First-principles data

crystal; space group; case; functional; remark; result; measured
Cu2S4SnZn; No. 111; -; WC; -; DOS within ~0.4 eV of E_F 0.162 states/eV per atom; -
In3Mg3PtRh2; No. 189; -; PET-OMat-S (machine-learned potential); without LO-TO splitting; highest-frequency Γ mode without LO–TO splitting 297 cm⁻¹; -
Br6CdCsY; No. 149; -; vdW-DF3-opt2; doubtful: it relaxed to a cell whose proportions differ from the given one's by over 8%; lowest zone-center optical phonon frequency (negative if imaginary) 16.95 cm⁻¹; -
CoNiAgIr; Pmm2; -0.5% uniaxial strain along [010]; SevenNet-l3i5 (machine-learned potential); -; "E(ε) − E(0) 0.237 meV atom⁻¹; uniaxial tensile stress (negative in compression) -1.117 GPa"; -
C2HfZr; No. 160; -; PBEsol; -; calculated electronic band gap 0.34 eV; -
Rb2LiInBr2Cl4; P-1; -; PBEsol; -; electron effective mass 0.60 m₀; -
AlBa2Zn; No. 123; -; mBEEF; -; V/N 36.2 A^3/atom; -
wurtzite InP; No. 186; -; GW (G₀W₀@r2SCAN); -; calculated electronic band gap 1.43 eV; InP (P63mc): band gap = 1.42 eV (nanostructure, 300 K, photoluminescence)
CdHfN2; R-3m; -; PBEsol; -; electron effective mass 0.22 m₀; -
In3N2As; P63mc; -; r2SCAN; without LO-TO splitting; highest-frequency Γ mode without LO–TO splitting 531 cm⁻¹; -
BO4Sb; No. 216; -; r2SCAN; -; "volumetric mass density 2.999 g/cm³; average nearest-neighbor distance 1.517 angstrom; lattice constant a 7.579 angstrom; average Sb-site bond length (4 nearest neighbors) 1.826 angstrom"; -
NTi; -; +1% biaxial strain parallel to (001); PBEsol+DMFT; -; "largest persistent d-electron local moment in the paramagnet 0.081 Bohr magnetons; largest unscreened (instantaneous) d-shell local moment 1.426 Bohr magnetons; quasi-particle mass in units of the bare band mass 1.187"; -